We ran r2SCAN+rVV10 on La2In2BiSb3 (Pm) and found that its ΔHf is -0.8 eV per atom. When the hafnium vanadium carbide Hf5VC6 (C2/m) is calculated with isotropic Eliashberg theory in r2SCAN, the r2SCAN superconducting transition temperature from isotropic Eliashberg theory is 5.3 K. When the calcium copper nickel oxide CaCuNiO4 (Pnma) is calculated with r2SCAN, the volume per atom is 10 Å^3/atom. We ran HSE06 on the magnesium zinc antimonide MgZnSb4 (F222) and found that its theoretical band gap is 0.9 eV. We ran r2SCAN+rVV10 on LaTe2 (P4/nmm) and found that its volume per atom is 32 Å^3/atom. In the lab, it shows a volume of 31.74 Å³/atom (diffraction). When the yttrium boride Y2B5 (P2_1/c) is calculated with r2SCAN, Reuss's bound at 300 K, the Reuss bulk modulus KR at 300 K (r2SCAN) is 123.7 GPa. When Pb3Sr2Si3O11 (P-6) is calculated with r2SCAN, the bulk modulus B0 is 40 GPa. We ran r2SCAN on the iron iridium boride Fe5IrB2 (Amm2) and found that its shear modulus G is 118 GPa and its Young's modulus E is 300 GPa. When the rubidium tin telluride Rb2SnTe4 (Pnma) (element: Rb) is calculated with r2SCAN+rVV10, harmonic, the r2SCAN wavenumber of the lowest Γ-point optical phonon (negative when imaginary) is 21 cm⁻¹, the r2SCAN maximum zone-center phonon frequency without the nonanalytic correction is 196 cm⁻¹, the min. cell-doubling phonon freq. (r2SCAN, imaginary as negative) is 16 cm⁻¹, the r2SCAN imaginary soft-mode frequency (most negative value, 0 if none) is 0 cm⁻¹, the maximum phonon frequency (r2SCAN) is 196 cm⁻¹ and the r²SCAN mean phonon frequency is 82 cm⁻¹. We ran r2SCAN, static, by perturbation theory on CdAlSbTe (Pmn21) and found that its powder average of the second-order non-linear coefficient d at zero frequency is 60.47 pm/V and its largest zero-frequency second-harmonic coefficient d for co-polarized fields is 83.23 pm/V. When the nickel manganese oxide Ni3MnO6 (R3) is calculated with r2SCANh, the theoretical minimum direct band gap is 1.95 eV, the mass per unit volume is 5.96 g/cm³ and the energy relative to competing phases is 24 meV per atom. We ran HSE06 on CaGe2O5 (Pbam) and found that its theoretical minimum direct band gap is 4.88 eV. We ran r2SCAN on CuBO2 (I-4m2) and found that its mass per unit volume is 5.21 g/cm³, its energy relative to competing phases is 178 meV per atom and its cohesion energy is 5.59 eV per atom. We ran perturbation theory (r2SCAN) on the thallium copper hafnium sulfide TlCuHfS3 (Cmcm) (temperature: 900, bands: hse06, carriers: electrons, doping: 19) and found that its ε_inf specified in the AMSET settings is 8.7. We ran r2SCAN, for the best-conducting or the mean polarisation on AlMgBi2La2Sr5O9 (Cmmm) and found that its lowest plasmon energy ħω_p (highest-conductivity or averaged polarization) is 2.06 eV. When intermetallic Ti3MoZn (I4mm) is calculated with r2SCAN, the net spin moment is 0.0 μB/atom. When Sn2Hf3Al2Ga2O16 (C2/m) is calculated with PBEsol, the mass per unit volume is 6.87 g/cm³ and the energy relative to competing phases is 57 meV per atom. We ran HSE06 on the beryllium vanadium oxide Be3V2O8 (P-4) and found that its theoretical band gap is 4.8 eV. We ran HSE06 on the cesium zinc indium arsenide CsZnInAs2 (Pnma) (carriers: electrons) and found that its minimum direct CB1–CB2 splitting near the CBM (HSE06, up to 5 eV) is 0.41 eV. When the (110) surface of Y3Al3Cr2O12 (Ia-3d) is calculated with r2SCAN (remark: may be polar), the E_surf is 2.0 J/m2. We ran r2SCAN on the calcium hafnium zirconium nitride Ca2HfZrN4 (I-4m2) and found that its high-frequency relative permittivity is 9.34, its minimum optical vibrational frequency is -209 cm⁻¹ and its top of the phonon spectrum at Γ with the LO–TO correction applied is 638 cm⁻¹. We ran HSE06, with r2SCAN's spin-orbit correction on Y2O2S (Immm) (wavelength: 266, thickness: 1000, diameter: 30, bias: 2, gap: HSE06, bands: semilocal) and found that its theoretical absorber energy bandgap (Eg) in the photodiode is 4.15 eV. When SiO2 (P6_222) is calculated with HSE06, the theoretical minimum direct band gap is 7.70 eV. When SiO2 (P42/mnm) is measured, the optical gap is 8.75 eV (single crystal, 290 K, optical absorption threshold). When a (11-20) slab of magnesium mercury telluride Mg2HgTe3 (P3m1) is calculated with r2SCAN+rVV10, the E_surf is 0.4 J/m2. When Cs6ZnTl6Sn6 (R-3) is calculated with PBEsol, the volume per atom is 40 Å^3/atom. When SiP4Se2 (P-1) is calculated with r2SCAN+rVV10, the ΔHf is -0.2 eV per atom. We ran r2SCAN on the tantalum chromium silicide Ta4CrSi3 (I4/mcm) and found that its bulk modulus B0 is 216 GPa. When CdAlGe3Si3AsS (R3m) is calculated with r2SCAN, the theoretical band gap is 0.9 eV. When NiAs2O6 (P-31m) (temperature: 300) is calculated with Boltzmann equation in r2SCAN+U, the r2SCAN+U BTE mode-averaged phonon linewidth normalized by frequency at 300 K is 0.84 % and the off-diagonal share of the phonon thermal conductivity at 300 K in an r2SCAN+U BTE calculation is 1.06 %. We ran Meep, on r2SCAN with the gap of HSE06 on Sn3CrInZn7ON11 (Pmn2_1) and found that its extinction ratio of the wire-grid polariser at a wavelength of 193 nm is 55.9 dB and its WGP transmission T (λ = 193 nm) is 28 %. When zinc-blende InSb (F-43m) (temperature: 300) is calculated with r2SCAN+rVV10, the lattice contribution to the c-axis thermal conductivity at 300 K from Boltzmann transport theory at the r2SCAN level is 15.72 W/m-K. When it is measured, the thermal conductivity is 0.17 W/(cm K), or 17 W/(m K) (cubic, 300 K). When the chromium hydride CrH3 (R-3c) is calculated with r2SCAN, the maximum magnetic moment on an individual atom is 2.18 Bohr magnetons, the magnetization is 0.00 T and the energy of the lowest non-ferromagnetic order relative to the ferromagnetic state is -166 meV per magnetic atom.